monoclinic CuGaTeS (Cc), (11-1)-oriented surface by r²SCAN => surface energy 0.4 J/m²
monoclinic CaFeF5 (P21/c), (001)-oriented surface by r²SCAN => surface energy 0.5 J/m²
zinc-blende CdTe by HSEsol (remark: without LO-TO splitting) => highest zone-center phonon frequency 144 cm⁻¹ [observed: highest zone-centre phonon = 141 cm⁻¹ (Raman scattering)]
melilite-type Ba2ZnGe2O7 by G₀W₀@r2SCAN => calculated least direct gap by G0W0, before the exciton 6.13 eV
orthorhombic Sc3Ni2Si3 (Cmcm), (010)-oriented surface, nonmagnetic calculation by r²SCAN => surface energy 1.3 J/m²
tetragonal Ta6MoFe (I4/mmm) by r2SCAN, with independent particles => film's extinction coefficient k at 193 nm 2.99, film's refractive index n at 193 nm 1.60
orthorhombic MnInSiO5 (Pnnm) by r2SCAN+U => volume 14 Å³ per atom
monoclinic InNb3O9 (P21) by r²SCAN => lattice thermal conductivity along a at 300 K by the Boltzmann equation in r2SCAN 1.69 W/(m K), lattice thermal conductivity along b at 300 K by the Boltzmann equation in r2SCAN 2.10 W/(m K), lattice thermal conductivity along c at 300 K by the Boltzmann equation in r2SCAN 1.92 W/(m K), free path beyond which half of the heat is carried at 300 K by the Boltzmann equation in r2SCAN 2.7 nm, mean lattice thermal conductivity with one isotope of each element at 300 K by the Boltzmann equation in r2SCAN 1.90 W/(m K), share of the heat-carrying phonons' scattering that is by four-phonon collisions at 300 K by the Boltzmann equation in r2SCAN 13.8 %
tetragonal RuRh8 (I4/mmm), (100)-oriented surface by r²SCAN => surface energy 2.6 J/m²
orthorhombic Sc4S3 (Cmmm) by r2SCAN, with independent particles => film's extinction coefficient k at 248 nm 1.17, film's refractive index n at 248 nm 2.05
tetragonal ErRh2B2C (I4/mmm) by r²SCAN => bulk modulus 218 GPa
CrP (Pnma) by r²SCAN => density 4.95 g/cm³, energy above competing phases -95 meV/atom, cohesive energy 4.01 eV/atom, states at Fermi level 0.21 per eV per atom [observed: density = 5.5 g/cm³ (single crystal, 300 K, electrolytic crystals, specific gravity)]
Sr2MgWO6 (I4/m), temperature: 300 by HSE06 => lattice thermal conductivity in its best direction at 300 K by the Boltzmann equation in HSE06 2.52 W/(m K), mean lattice thermal conductivity with one isotope of each element at 300 K by the Boltzmann equation in HSE06 2.26 W/(m K), share of the heat-carrying phonons' scattering that is by four-phonon collisions at 300 K by the Boltzmann equation in HSE06 21.7 %, free path beyond which half of the heat is carried at 300 K by the Boltzmann equation in HSE06 1.7 nm, lattice thermal conductivity along a at 300 K by the Boltzmann equation in HSE06 2.09 W/(m K), lattice thermal conductivity along b at 300 K by the Boltzmann equation in HSE06 2.09 W/(m K)
ZrNb2C2 (Immm), (103) surface by r²SCAN => surface energy 2.1 J/m²
MgHg2Cd2Te5 (I-4m2) by r²SCAN => net magnetic moment 0.0 μB per atom
Ti2ZnIn (P4/mmm) by G₀W₀@r2SCAN => lifetime of electrons at 2 eV by G0W0 5.1 fs, inelastic mean free path of electrons at 2 eV by G0W0 1.2 nm, inelastic mean free path of electrons at 5 eV by G0W0 0.7 nm, lifetime of holes at 2 eV by G0W0 5.6 fs, inelastic mean free path of holes at 2 eV by G0W0 2.2 nm
smithsonite (ZnCO3) (R-3c) by r²SCAN (remark: without LO-TO splitting) => highest zone-center phonon frequency 1417 cm⁻¹ [observed: highest zone-centre phonon = 1408 cm⁻¹ (powder, Raman)]
Mg2IrAl (F-43m), (100) surface by r²SCAN => work function 3.4 eV
AlB2-type ThAl2 by r²SCAN => volume 23 Å³ per atom [observed: volume = 23.13 Å³/atom (diffraction)]
Pd5Ge (C2/m) by r²SCAN => formation energy -0.3 eV per atom
cubic MgAl2 (Fd-3m) by r²SCAN => density 2.36 g/cm³, energy above competing phases 1 meV/atom, cohesive energy 2.97 eV/atom, states at Fermi level 0.33 per eV per atom
spinel CdRh2O4 by Boltzmann equation in r2SCAN => share of the lattice thermal conductivity that is tunnelling between modes at 300 K by the Boltzmann equation in r2SCAN 2.02 %, ratio of the best direction's lattice thermal conductivity to the worst's at 300 K by the Boltzmann equation in r2SCAN 1.00, lattice thermal conductivity in r2SCAN at 300 K in the worst direction 25.0 W/(m K), mean width of the phonons, as a share of their frequency, at 300 K by the Boltzmann equation in r2SCAN 0.49 %, mean lattice thermal conductivity at 300 K by the Boltzmann equation in r2SCAN 25.03 W/(m K)
orthorhombic Mg3V2O8 (Cmce) by Meep, on r2SCAN with the gap of HSE06 => wire-grid extinction ratio at 193 nm 26.3 dB, wire-grid transmittance at 193 nm 33 %
BiSc3S6 (P21/m) by HSE06 => calculated least direct gap 2.45 eV
monoclinic Nb2NiAs (P21/m) by r²SCAN => density 8.63 g/cm³, energy above competing phases 5 meV/atom, cohesive energy 5.64 eV/atom, states at Fermi level 0.58 per eV per atom
tetragonal ZnBeTe2 (P-4m2) by G₀W₀@r2SCAN (with r2SCAN's spin-orbit coupling added) => calculated least direct gap by G0W0 with spin-orbit coupling 3.01 eV, calculated excess of the least direct gap over the band gap by G0W0 with spin-orbit coupling 0.26 eV
monoclinic Li2Ga7 (Cm) by r²SCAN => electronic permittivity by r2SCAN 25.61
tetragonal Zr10RhSb5 (I422) by the bands' velocities (r2SCAN, with PBEsol's spin-orbit correction) => plasma energy in r2SCAN, with any correction for spin-orbit coupling 2.06 eV
Mn2In2Ge (P-3m1), (01-12) surface by r²SCAN => work function 4.2 eV
TlMn2S4 (P2/m) by Boltzmann equation in r2SCAN (remark: without scattering by electrons or spins; metallic, and in good metals electrons carry most of the heat; the lattice part leaves out scattering by electrons, so may be too high) => ratio of the best direction's lattice thermal conductivity to the worst's at 300 K by the Boltzmann equation in r2SCAN 7.71, lattice thermal conductivity in its worst direction at 300 K by the Boltzmann equation in r2SCAN 0.27 W/(m K), mean lattice thermal conductivity in r2SCAN at 300 K 1.34 W/(m K)
monoclinic RbIn5S8 (C2/m) by AMSET without the carriers' screening of phonons (r2SCAN's bands fitted to HSE06's, with spin-orbit coupling) => share of polar phonons in the pure crystal's scattering of electrons at 600 K 98 %, ratio of the best axis's peak power factor with electrons at 600 K by AMSET to the worst axis's at that doping 4.9, peak power factor with electrons at 600 K by AMSET along the best axis 4.1 μW/(cm K²), conductivity with 10¹⁹ electrons per cm³ at 600 K by AMSET 47 S/cm, mobility with 10¹⁹ electrons per cm³ at 600 K by AMSET 29 cm²/(V s)
β′-AgZn by r²SCAN => density 9.29 g/cm³, energy above competing phases 17 meV/atom, cohesive energy 2.20 eV/atom, states at Fermi level 0.23 per eV per atom